First-principles data

SnGe (space group P6$_3$mc), (11$\bar{2}$0) plane strained biaxially by +1.2% by PET-OMAD-S (machine-learned potential) (remark: without LO-TO splitting) -> highest zone-center phonon 221 cm-1
TaWRu$_2$ (space group Pmmm) by PBEsol (remark: without LO-TO splitting) -> highest zone-center phonon 217 cm-1
CuAl$_2$B$_6$ (space group R$\bar{3}$m) by MACE-MPA-0 (machine-learned potential) (remark: without LO-TO splitting) -> highest zone-center phonon 626 cm-1
zinc-blende mercury telluride by PBEsol (remark: without LO-TO splitting) -> highest zone-center phonon 111 cm-1 [observed: HgTe (zinc blende, F-43m): highest zone-centre phonon = 116 cm⁻¹ (film, 1.5 K, resonant Raman scattering)]
GaAl$_3$N$_4$ (space group P3m1), -0.8% axial strain in the [0001] direction by PBEsol (remark: without LO-TO splitting) -> highest zone-center phonon 811 cm-1
Al3InN4 (space group P-43m), at 1.5 GPa by PET-MAD-S 1.6 (machine-learned potential) (remark: without LO-TO splitting) -> highest zone-center phonon 711 cm-1
hafnium germanate (space group C2/m), lattice parameters set to HfTiO$_4$ values by PBEsol (remark: without LO-TO splitting) -> highest zone-center phonon 918 cm-1
aluminum nitride (space group P$\bar{6}$m2) by optB88-vdW (remark: without LO-TO splitting) -> highest zone-center phonon 850 cm-1 [observed: AlN (F-43m): highest zone-centre phonon = 646 cm⁻¹ (film, infrared spectroscopic ellipsometry)]
Ba$_3$C (space group P6$_3$/mcm) by MACE-MPA-0 (machine-learned potential) (remark: without LO-TO splitting) -> highest zone-center phonon 323 cm-1
lithium indium oxide (space group P4/mmm), under 10 GPa by vdW-DF2 (remark: without LO-TO splitting) -> highest zone-center phonon 663 cm-1
VCoNiSi$_6$ (space group I4mm) by MACE-MPA-0 (machine-learned potential) (remark: without LO-TO splitting) -> highest zone-center phonon 386 cm-1
Sn$_3$Ge$_3$P$_8$ (space group R3) by SevenNet-l3i5 (machine-learned potential) (remark: without LO-TO splitting) -> highest zone-center phonon 323 cm-1
InGaAlAs$_3$ (space group P3m1), lattice parameters set to InGaAlP$_3$ values by PBEsol (remark: without LO-TO splitting) -> highest zone-center phonon 406 cm-1
GeSnO$_4$ (space group P$\bar{4}$m2) by PET-OMAD-S (machine-learned potential) (remark: without LO-TO splitting) -> highest zone-center phonon 770 cm-1
HfNiSi$_2$ (space group Pmn2$_1$) by PET-OMat-S (machine-learned potential) (remark: without LO-TO splitting) -> highest zone-center phonon 398 cm-1
PbZnSe$_2$ (space group P6$_3$mc) by PBEsol (remark: without LO-TO splitting) -> highest zone-center phonon 210 cm-1
sodium hydride (space group Fm$\bar{3}$m) by PBE (remark: without LO-TO splitting) -> highest zone-center phonon 504 cm-1 [observed: highest zone-centre phonon = 500.3 cm⁻¹ (powder, zone-centre TO phonon)]
Na$_2$TaNbO$_6$ (space group R3) by PBE (remark: without LO-TO splitting) -> highest zone-center phonon 904 cm-1
Si$_3$P$_4$ (space group I$\bar{4}$3d) by PET-OMAD-S (machine-learned potential) (remark: without LO-TO splitting) -> highest zone-center phonon 504 cm-1 [observed: Si3P4 (P-43m): highest zone-centre phonon = 494 cm⁻¹ (nanostructure, infrared absorption)]
geikielite (magnesium titanate) by PBE (remark: without LO-TO splitting) -> highest zone-center phonon 689 cm-1 [observed: highest zone-centre phonon = 714 cm⁻¹ (powder, 293 K, Raman spectroscopy)]
WSSe (space group P$\bar{3}$m1), +2.4% strain along the [1$\bar{1}$00] axis, no transverse cell relaxation by PBE+D3(BJ) (remark: without LO-TO splitting) -> highest zone-center phonon 417 cm-1 [observed: WSSe (Janus 2H-type monolayer, P3m1): highest zone-centre phonon = 420 cm⁻¹ (monolayer, 298 K, Raman)]
Cr$_2$Tl (space group I4/mmm), +1.5% strain along the [001] axis, no transverse cell relaxation by LDA (remark: without LO-TO splitting) -> highest zone-center phonon 336 cm-1
CuIn$_2$ (space group I4/mmm) by PBE+D3(BJ) (remark: without LO-TO splitting) -> highest zone-center phonon 130 cm-1
Pb$_2$SSe (space group P3m1) by SevenNet-0 (machine-learned potential) (remark: without LO-TO splitting) -> highest zone-center phonon 170 cm-1
La$_2$NiLiSb$_4$ (space group P$\bar{4}$m2) by PET-OMat-S (machine-learned potential) (remark: without LO-TO splitting) -> highest zone-center phonon 411 cm-1
VReIr$_6$ (space group P$\bar{6}$m2) by PET-OMat-S (machine-learned potential) (remark: without LO-TO splitting) -> highest zone-center phonon 241 cm-1
K$_2$AuAs (space group Cmcm), +2% (001) biaxial strain, out-of-plane dimension fixed by PBEsol (remark: without LO-TO splitting) -> highest zone-center phonon 209 cm-1
Ga4PAsSb2 (space group P3m1) by PET-MAD-S 1.6 (machine-learned potential) (remark: without LO-TO splitting) -> highest zone-center phonon 352 cm-1
calcium magnesium silicide (space group Pnma), +1.6% axial strain in the [001] direction by PET-OMat-S+D3(BJ) (machine-learned potential) (remark: without LO-TO splitting) -> highest zone-center phonon 301 cm-1
rock-salt titanium nitride (space group Fm$\bar{3}$m), under 6 GPa by PBE (remark: without LO-TO splitting) -> highest zone-center phonon 529 cm-1
magnesium hafnate (space group I4/mcm) by PBE (remark: without LO-TO splitting) -> highest zone-center phonon 901 cm-1
K4SbTaO6 (space group P3) by SevenNet-l3i5+D3(BJ) (machine-learned potential) (remark: without LO-TO splitting) -> highest zone-center phonon 786 cm-1